HSEsol predicts that trigonal CaAu2Se2 (P-3m1) has an atomic volume of 23 Å^3/atom.
PBEsol gives tetragonal HfZr2TiO8 (P-42m) ((100) plane strained biaxially by -0.5%) a minimum optical phonon frequency ω_min at the Γ point (imaginary modes negative) of 118.2 1/cm, a direction-averaged optical dielectric constant of 5.753 and a zero-frequency electronic refractive index (directional average) of 2.398.
BEEF-vdW gives tetragonal TaNbCo4Al6 (I4/mmm) (under biaxial strain of +1% in the (100) plane, other dimensions fixed) a DOS near E_F (about ±0.4 eV) of 0.554 states/eV per atom, an E_strain of 2.892 meV atom⁻¹ and an average in-plane normal stress (+ tensile, − compressive) of 3.622 GPa.
PBEsol predicts that RbF2 (I4/mmm) (+2% uniaxial strain along [100]) has an atomic volume of 19 Å^3/atom.
vdW-DF-cx predicts that trigonal Fe2Co3Sn (P-3m1) has a DOS near E_F (about ±0.2 eV) of 1.256 states/eV per atom, a spin polarisation near the Fermi level of -70.59 % and a largest local magnetic moment (spin contribution) of 2.826 μB.
vdW-DF3-opt1 predicts that trigonal Ge3S3SeTe2 (P31m) has a DOS near E_F (about ±0.2 eV) of 0.673 states/eV per atom.
HSE06 gives GaGeAs (R-3m) (on the lattice of GaGeSb) a DOS near E_F (about ±0.2 eV) of 0.020 states/eV per atom.
SevenNet-l3i5 (machine-learned potential) predicts that anatase-type tin dioxide has a relative energy E_rel (reference: Cc structure) of -291.5 meV atom⁻¹.
PBEsol predicts that tetragonal calcium tungstate (I41/a) has an atomic volume of 13 Å^3/atom. In the lab, CaWO4 (I41/a) shows a volume of 13.03 Å³/atom (diffraction).
MN12-L predicts that orthorhombic zinc metasilicate (Amm2) has a m_e* of 0.50 mₑ.
LDA gives Mo2N (P-31m) a heat of formation of -0.6 eV per atom. As measured, Mo2N (phase not stated) has a formation enthalpy of -19.5 kcal/mol (298.15 K, combustion calorimetry).
PBEsol gives Ni4Mg3In5 (P-43m) an atomic volume of 19 Å^3/atom.